{"formula": "TiSi₂O₆", "sg": "C2", "case": "-0.75% isotropic strain within the (001) plane", "xc": "r2SCAN+D3(BJ)", "computed energy band gap [eV]": 4.91}
{"formula": "rutile HfO2", "sg": "P42/mnm", "case": "+3% biaxial strain in the (001) plane, other dimensions held", "xc": "GW (G0W0 from PBE)", "computed energy band gap [eV]": 5.24, "experiment": "unstrained HfO2 (phase not stated): band gap 5.65 eV (indirect)"}
{"formula": "ordered Ga₀.₅Al₀.₅N", "sg": "P3m1", "xc": "GGA-PBE", "computed energy band gap [eV]": 2.92}
{"formula": "LuYAl₂O₆", "sg": "P4/mmm", "case": "under 4.5 GPa pressure", "xc": "HSE06@PBE", "computed energy band gap [eV]": 4.81}
{"formula": "Ge₂Si₅", "sg": "Cm", "case": "under 3 GPa pressure", "xc": "HSE06", "computed energy band gap [eV]": 1.09}
{"formula": "SnSi3", "sg": "R-3m", "case": "on the lattice of GeSi3", "xc": "GGA-PBEsol", "computed energy band gap [eV]": 0.00}
{"formula": "ordered AlSb₀.₇₅P₀.₂₅", "sg": "P4̄3m", "case": "-3% isotropic strain within the (001) plane", "xc": "HSE06@PBE", "computed energy band gap [eV]": 1.26}
{"formula": "SnGeO4", "sg": "Cmmm", "case": "+3% biaxial strain in the (010) plane, other dimensions held", "xc": "WC", "remark": "doubtful: the result may owe much to the strain of another method's geometry", "computed energy band gap [eV]": 0.00}
{"formula": "Ag2CuSn", "sg": "P3m1", "case": "at 2.5 GPa", "xc": "WC", "computed energy band gap [eV]": 0.00}
{"formula": "KY₂CuS₄", "sg": "Cmcm", "case": "-0.5% isotropic strain within the (001) plane", "xc": "r²SCAN", "computed energy band gap [eV]": 1.11}
{"formula": "KInSe₂", "sg": "I4̄2d", "xc": "GGA-PBEsol", "computed energy band gap [eV]": 1.32, "experiment": "KInSe2 (C2/c): optical gap 2.71 eV (at an unstated temperature, from a Tauc plot of absorption, on a film)"}
{"formula": "InGaAlSb₃", "sg": "Imm2", "xc": "HSE06@PBE", "computed energy band gap [eV]": 0.89}
{"formula": "BeF2", "sg": "Fm-3m", "xc": "GGA-PBE", "computed energy band gap [eV]": 6.49}
{"formula": "Si₃H", "sg": "P3̄m1", "case": "+1% isotropic strain within the (0001) plane", "xc": "PBEsol0", "computed energy band gap [eV]": 2.21}
{"formula": "SnPtS4", "sg": "P2/m", "case": "+0.5% biaxial strain in the (100) plane", "xc": "GW (G0W0 from PBE)", "computed energy band gap [eV]": 1.31}
{"formula": "KTaO3", "sg": "Pm-3m", "case": "+2.4% biaxial strain in the (111) plane, other dimensions held", "xc": "PBE0", "computed energy band gap [eV]": 4.05, "experiment": "unstrained KTaO3 (cubic perovskite, Pm-3m): band gap 3.57 eV (electroreflectance)"}